Q: What does DFT (r2SCAN) give for Zr substituting for Al in BaAl2O4 (P6322) (1 in 12)?
A: The theoretical widest gap near the Fermi level is 3.455 eV and the theoretical gap between filled and empty levels is 0.641 eV.
Measurements on BaAl2O4 (P63) find an optical gap of 6.5 eV (roughly, at 10 K, by ultraviolet excitation spectroscopy, on a powder).

Task: estimate the vdW-DF2 result for a Mn_{Ti} (q = 0) center in trigonal Ba3Ti2MnO9 (P-3m1, no. 164) (supercell of 45 atoms) (remark: doubtful: the cells may differ in a second way, such as a distortion that only some of them made, so their differences needn't come from the stated change).
Answer: theoretical widest gap near the Fermi level 1.198 eV and theoretical gap between filled and empty levels 1.198 eV

Q: What does hybrid DFT (HSE06) give for a Lu_{Ti} center in tetragonal Sn2TiO4 (P42/mbc, no. 135) (1 of 4 replaced)?
A: The theoretical widest gap near the Fermi level is 1.732 eV and the theoretical gap between filled and empty levels is 0.000 eV.
Experimentally, Sn2TiO4 (P42/mbc) has an optical gap of 1.5 eV (roughly, the onset of the photovoltage, at an unstated temperature, by surface photovoltage spectroscopy, on a powder).

Task: estimate the BEEF-vdW result for a V_{Cs} (q = 0) center in tetragonal Cs2MgI4 (I4/mmm, no. 139) (supercell of 35 atoms).
Answer: theoretical widest gap near the Fermi level 2.739 eV and theoretical gap between filled and empty levels 0.000 eV

Task: estimate the hybrid DFT (HSE06) result for Mg substituting for Al (site 4 of 6) in Al3As2Sb (Pm) (1 in 12).
Answer: theoretical widest gap near the Fermi level 1.338 eV and theoretical gap between filled and empty levels 0.000 eV

Q: What does PBEsol+SOC give for a Ta_{Mg} center in cubic Mg2SiO4 (Fd-3m, no. 227) (1 of 8 replaced)?
A: The theoretical widest gap near the Fermi level is 3.393 eV and the theoretical gap between filled and empty levels is 0.000 eV.
In experiments on undoped Mg2SiO4 (forsterite, Pnma), the band gap is 7.8 eV.

Q: What does HISS give for cubic TiIrCoSi (F-43m, no. 216) (remark: not the ground state)?
A: The theoretical widest gap near the Fermi level is 1.307 eV, the theoretical gap between filled and empty levels is 1.307 eV and the largest spin moment on one atom is 1.808 μB.

Task: estimate the hybrid DFT (HSE06) result for Si substituting for In (site 3 of 6) in a sheet of In6Ga2TeSe7 (1 in 12).
Answer: theoretical widest gap near the Fermi level 1.914 eV and theoretical gap between filled and empty levels 0.000 eV

Task: estimate the hybrid DFT (HSE06) result for a Zn_{Cu} center in tetragonal BaCuPS4 (I-4, no. 82) (1 of 4 replaced).
Answer: theoretical widest gap near the Fermi level 3.035 eV and theoretical gap between filled and empty levels 0.000 eV

Q: What does hybrid DFT (HSE06) give for vanadium on the silicon site (site 5 of 5) in 15R-SiC (R3m, no. 160) (1 of 35 replaced) (remark: doubtful)?
A: The theoretical widest gap near the Fermi level is 2.392 eV.
As measured, undoped SiC (15R, R3m) has a band gap of 3.02 eV (0 K, indirect).

Task: estimate the HISS result for sillimanite (Al2SiO5).
Answer: theoretical widest gap near the Fermi level 8.260 eV and theoretical gap between filled and empty levels 8.260 eV
In experiments on it, the band gap is 9.1 eV (single crystal, XPS valence edge plus core-level electron energy loss onset).

Q: What does hybrid DFT (HSE06) give for a Br_{S} center in rhombohedral CdGaAsS (R3m, no. 160) (1 of 13 replaced)?
A: The theoretical widest gap near the Fermi level is 1.188 eV and the theoretical gap between filled and empty levels is 0.000 eV.